Simulation summary

Crystal; Symmetry; Case; Theory; Remark; Result; experimental value
BiTaMg; P4/nmm; on the lattice of MgHfBi; GGA-PBEsol; -; "average DOS within approximately ±0.2 eV of the Fermi level 0.796 states/eV per atom; c11 66.10 GPa; c12 87.36 GPa; c13 27.48 GPa; c33 68.05 GPa; c44 10.33 GPa"; -
Ru6Nb2Ta3Cu; P4mm; -; r²SCAN; -; bulk modulus K 242 GPa; -
Mg2PtPd3; Cmmm; +1.5% biaxial strain in the (001) plane; GGA-PBEsol; -; calculated energy gap 0.00 eV; -
CuCr2Te4; Fd-3m; spins up-up-down-down; r²SCAN; -; net magnetization 0.00 Bohr magnetons per atom; CuCr2Te4 (normal spinel, Fd-3m): saturation moment per atom = 0.704 μB
Co6PtNi; P4/nmm; on the lattice of NiPtCu6; r²SCAN; -; calculated energy gap 0.00 eV; -
ordered Mg0.5Zn0.5ZrPt2; R-3m; -; GGA-PBEsol; -; mean atomic volume 16.6 Å3/atom; -
Ti4B2SnPb; P2/m; -; DFT-LDA; -; mean atomic volume 15.5 Å3/atom; -
AlIrMnNb; F-43m; -; RPA@PBEsol; doubtful: it includes the strain energy of another functional's geometry; E_f -0.58 eV per atom; -
CoLaBa2O6; Fm-3m; -; r²SCAN; -; calculated energy gap 0.00 eV; -
VPtGa; P63/mmc; -; GGA-PBEsol; "not the ground state; doubtful"; bulk modulus K 206 GPa; -
BaSrMgLaTe4; P2/m; -; GGA-PBEsol; -; "average DOS within approximately ±0.2 eV of the Fermi level 0.361 states/eV per atom; VRH shear modulus G 21.27 GPa; polycrystalline Young's modulus (Hill) 54.74 GPa; ν_VRH 0.286; isotropic aggregate VP 3.578 km/s; transverse wave speed cT in a polycrystalline solid 1.958 km/s"; -
As2S5; C2/m; -; optB88-vdW; doubtful: it includes the strain energy of another functional's geometry; E_f -0.23 eV per atom; As2S5 (phase not stated): formation enthalpy = -146 kJ/mol (298 K)
AgLaN; P4/nmm; -; r²SCAN; -; average DOS within approximately ±0.2 eV of the Fermi level 0.623 states/eV per atom; -
NbNaS2; P-6m2; -; PET-OMat-S (machine-learned potential); -; mean atomic volume 18.3 Å3/atom; NbNaS2 (P63/mmc): volume = 17.81 Å³/atom (diffraction)
GaBrF; P-1; -; HSE06+D3(BJ); -; calculated minimum direct band gap 3.740 eV; -
Pd2W3; I4/mmm; +2% biaxial strain in the (110) plane; r²SCAN; -; "average DOS within approximately ±0.2 eV of the Fermi level 0.721 states/eV per atom; ⟨σ∥⟩ (tension positive) 1.884 GPa"; -
ZrTa3Si3Ge; Pm; -; HSE; doubtful: it includes the strain energy of another functional's geometry; E_f -0.51 eV per atom; -
BiCo2AsS2; P2_1; -; TASK; -; conduction-band effective mass 2.23 m₀; -
Hg5BeS4Te2; P3m1; -; PET-MAD-S 1.6 (machine-learned potential); -; E_f -0.27 eV per atom; -
ReRb2Cl6; Fm-3m; -; HSE; -; calculated energy gap 2.91 eV; -
HgZnSb; P6_3mc; on the lattice of ZnAuSb; HSE; doubtful; average DOS within approximately ±0.2 eV of the Fermi level 0.254 states/eV per atom; -
BPH5Br; Cmc2_1; -; rev-vdW-DF2; doubtful; hole effective mass (harmonic mean over directions) 3.444 m₀; -
ordered In0.6Al0.2Ga0.2P0.2As0.8; C2; -; PBE0-1/3; -; calculated energy gap 2.14 eV; -
IrAg2I6; R-3; -; r2SCAN+D3(BJ); -; calculated energy gap 0.00 eV; -
PbSe; I4/mmm; -; r2SCAN+rVV10; -; "lattice parameter along the a axis 4.353 Å; lattice parameter c 13.09 Å; D_calc 7.665 g/cc; mean nearest-neighbour (NN) spacing 2.793 Å"; PbSe (clausthalite, Fm-3m): density = 8.1 g/cm³ (288 K)
BiBa2I; R-3m; -; PET-OMAD-S (machine-learned potential); -; bulk modulus K 19 GPa; -
AuPtRh2Mg4; R-3m; -; PET-OMAD-S (machine-learned potential); -; bulk modulus K 118 GPa; -
Al4FeMn3; P4/mmm; -4.5% uniaxial strain along [001]; DFT-LDA; -; "average DOS within approximately ±0.2 eV of the Fermi level 0.996 states/eV per atom; spin polarisation in the vicinity of the Fermi level -76.15 %; largest atomic spin magnetic moment 1.771 μB; spin-orbit-induced magnetic anisotropy energy (positive for an easy axis) 0.040 meV per atom; magnetocrystalline anisotropy energy density (positive for an easy axis) 0.546 MJ/m³; mL (most magnetic element) 0.062 μB"; -
Sn3Cr; I4/mmm; -; r²SCAN; doubtful: differences from other cells or methods may come from unequal k-meshes, smearings or other settings; largest atomic spin magnetic moment 4.328 μB; -
Ru4VTi3; P4/mmm; -; MACE-MPA-0 (machine-learned potential); -; mean atomic volume 14.3 Å3/atom; -
InFeSc3; Pm-3m; on the lattice of La3FeIn; PBEsol+SOC; -; calculated energy gap 0.00 eV; -
face-centered cubic Sb; -; -; DFT-LDA; -; mean atomic volume 25.6 Å3/atom; volume = 24.49 Å³/atom (diffraction)